DFT results

| compound | space group | functional | result | measured |
|---|---|---|---|---|
| MgInTiCl6 | Cc | r2SCAN+U+rVV10 | V_zz(Mg) 0.091 ×10²¹ V/m²; EFG asymmetry parameter η at the Mg site 0.95; size of the Mg NMR quadrupolar coupling C_Q 0.437 MHz; highest NQR transition frequency for Mg 0.117 MHz; V_zz(In) -1.90 ×10²¹ V/m²; EFG asymmetry parameter η at the In site 0.13 | - |
| monoclinic Ba2Pd6InGe | C2/m | r²SCAN | CIELAB lightness 77; CIELAB a* 0.00; CIELAB yellow-blue coordinate b* -3; CIELAB chroma C* 3 | - |
| Ta3MoGa2C2 | P3m1 | r²SCAN | CIELAB lightness 73; CIELAB a* 1; CIELAB yellow-blue coordinate b* -1; CIELAB chroma C* 2 | - |
| Mg3In3Ga2 | C2/m | r²SCAN | 5s orbital population per In atom (occupied states) 1.3; normalized first moment of the occupied In 5s projected density of states about E_F -5.32 eV; 5p orbital population per In atom (occupied states) 2.5; normalized first moment of the occupied In 5p projected density of states about E_F -3.31 eV; 4s orbital population per Ga atom (occupied states) 1.4; normalized first moment of the occupied Ga 4s projected density of states about E_F -5.43 eV | - |
| rhombohedral Zr2Au3Zn3 | R3m | r²SCAN | average interband ε₂ between 800 and 2500 nm 32 | - |
| orthorhombic Pd3Ag4Au4 | Immm | r²SCAN | CIELAB lightness 81; CIELAB a* 1; CIELAB yellow-blue coordinate b* 8; CIELAB chroma C* 8 | - |
| monoclinic C6H14N8O2 | C2/c | r2SCAN+rVV10 shifted to the HSE06 gap | refractive index nearly perpendicular to (100) at a wavelength of 589 nm 1.49; n at 589 nm along the indicatrix axis 6° from the crystallographic c axis 1.71; refractive index along the b axis at 589 nm 1.72 | - |
| triclinic V2O3 | P-1 | HSE06 | max. abs. magnetic moment per V atom (within atomic spheres) 1.53 Bohr magnetons | V2O3 (C2/c): ordered moment = 1.2 μB (for V, neutron diffraction) |